Calculated properties

[v2-sregTM] TiAg₂Al (P4/mmm) (remark: doubtful): spin polarisation near the Fermi level = 12.34 %
[DFT-r2SCAN] NaReF6 (Fm-3m): spin polarisation near the Fermi level = 100 %, largest spin moment on one atom = 1.691 μB
[WC] Co5In2Ni (R3m): spin polarisation near the Fermi level = -63.27 %, largest spin moment on one atom = 1.848 μB
[DFT-HSE06] Co₅Al₄Ge (P4/mmm) (remark: doubtful): spin polarisation near the Fermi level = 12.45 %
[DFT-PBEsol] CoIr₅Si₃ (I4̄m2) (remark: doubtful): spin polarisation near the Fermi level = -13.91 %, largest spin moment on one atom = 0.362 μB
[DFT-r2SCAN] Yb2Eu2Bi2O (I4/mmm), +4.5% biaxial strain in the (001) plane (remark: 4f moments left out): spin polarisation near the Fermi level = 98.84 %, largest spin moment on one atom = 6.573 μB
[DFT-PBEsol] MnCo₂Al (Fm3̄m) (remark: doubtful): spin polarisation near the Fermi level = 84.58 %
[DFT-HSE06] Hf4Fe3Rh (P4/mmm) (remark: doubtful): spin polarisation near the Fermi level = 7.27 %
[DFT-r2SCAN] GaCoF₆ (R3̄), -0.75% uniaxial strain along [0001]: spin polarisation near the Fermi level = -100 %, largest spin moment on one atom = 3.247 μB, energy relative to the unstrained cell = 0.198 meV/atom, uniaxial stress, positive in tension = -0.719 GPa
[DFT-PBEsol] LaEuNi₂O₆ (P4/mmm): spin polarisation near the Fermi level = 75.19 %, largest spin moment on one atom = 6.178 μB
[revTPSS] CrMg6 (Fm-3m) (remark: not the ground state; doubtful): spin polarisation near the Fermi level = -42.14 %
[DFT-HSE06] ErZrBi (P4/nmm), at 6 GPa: spin polarisation near the Fermi level = -72.90 %, largest spin moment on one atom = 2.293 μB
[r2SCAN+D3(BJ)] SmS2 (P4/nmm) (remark: doubtful: differences from other cells or methods may come from unequal k-meshes, smearings or other settings): spin polarisation near the Fermi level = 88.39 %
[DFT-PBEsol] CeAu₆Si₂ (P4/mmm): spin polarisation near the Fermi level = 59.01 %, largest spin moment on one atom = 0.624 μB
[MS0] CoPt₇ (Fm3̄m), +2% biaxial strain in the (001) plane: spin polarisation near the Fermi level = -33.89 %, largest spin moment on one atom = 2.319 μB, energy relative to the unstrained cell = 10.92 meV/atom, mean in-plane stress, positive in tension = 6.069 GPa
[DFT-PBEsol] U₂Rh₂Sn (P4/mbm): spin polarisation near the Fermi level = 60.96 %, largest spin moment on one atom = 1.055 μB [expt.: ordered moment = 0.5 μB (single crystal, for U, single-crystal neutron diffraction)]